Simulation summary

Pt2Al (P-62m)
functional: PBE
magnetic moment: 0.00 μ_B/atom

LiBaAs3P4 (P-1)
functional: r2SCAN
V/N: 26.8 A^3/atom

Al(SeO3)Cl·6H2O (R3)
functional: r²SCAN+rVV10
mass density: 2.40 g/cm3
cohesive energy E_c: 3.82 eV atom⁻¹

Mg4Fe3O8 (Immm)
functional: r²SCAN+U
mass density: 4.35 g/cm3
decomposition energy (negative if stable): 64 meV atom⁻¹

Li2MgF4 (Cmmm), spin-unpolarized
functional: r²SCAN+rVV10
mass density: 2.73 g/cm3
cohesive energy E_c: 4.64 eV atom⁻¹

Li2CdGe (P63/mmc)
functional: r2SCAN
mass density: 4.47 g/cm3
decomposition energy (negative if stable): -25 meV atom⁻¹
cohesive energy E_c: 2.36 eV atom⁻¹
density of states at the Fermi level: 0.07 per eV per atom

beryllium sulfate (I-43d)
functional: r2SCAN
ΔE_f: -1.95 eV atom⁻¹
measured: BeSO4 (tetragonal, I-4): formation enthalpy = -1200.8 kJ/mol, or -2.0742 eV/atom (298 K)

Tl2Sr(SeO4)2 (R-3m)
functional: r2SCAN
magnetic moment: 0.00 μ_B/atom

CsCaCl3 (P63/mmc)
functional: HSE06
calculated smallest direct band-gap energy E_g,dir: 6.47 eV

ScPO4 (I41/a)
functional: r2SCAN
magnetic moment: 0.00 μ_B/atom

LaMn2Ge2 (I4/mmm)
functional: PBE
V/N: 19.1 A^3/atom

BiReO4 (Cmcm)
functional: r2SCAN
mass density: 9.57 g/cm3
decomposition energy (negative if stable): 3 meV atom⁻¹
cohesive energy E_c: 5.11 eV atom⁻¹
density of states at the Fermi level: 0.16 per eV per atom

LiBeSb (F-43m)
functional: r2SCAN
magnetic moment: 0.00 μ_B/atom

Y2BeB3 (P6/mmm)
functional: r2SCAN
V/N: 13.2 A^3/atom

CaNiGa2 (Cmcm)
functional: PBE
V/N: 18.4 A^3/atom
measured: volume = 18.29 Å³/atom (293 K, diffraction)

arsenic triselenide (C2)
functional: rev-vdW-DF2
magnetic moment: 0.00 μ_B/atom

Ac2VTcO6 (P21/c)
functional: r2SCAN
ΔE_f: -2.95 eV atom⁻¹

Ra2BiI (I41/amd)
functional: r²SCAN+rVV10
magnetic moment: 0.00 μ_B/atom

CsKMnSe4 (Cc)
functional: r2SCAN
mass density: 3.73 g/cm3
cohesive energy E_c: 3.05 eV atom⁻¹

Er3O4Br (Cmcm)
functional: PBE
remark: 4f levels left out
calculated smallest direct band-gap energy E_g,dir: 3.76 eV

FeCoIrAl (P4/nmm)
functional: r2SCAN
mass density: 11.05 g/cm3
decomposition energy (negative if stable): 74 meV atom⁻¹
cohesive energy E_c: 5.58 eV atom⁻¹
density of states at the Fermi level: 0.12 per eV per atom

ThXeO4F4 (F-43m)
functional: DD-r²SCANH with spin-orbit coupling
DD-r2SCANH minimum direct gap minus fundamental gap: 0.05 eV

SrCoO2 (Cmcm)
functional: r²SCAN+U
decomposition energy (negative if stable): -17 meV atom⁻¹

Gd2Fe2SiC (Immm)
functional: r2SCAN
magnetic moment: 0.00 μ_B/atom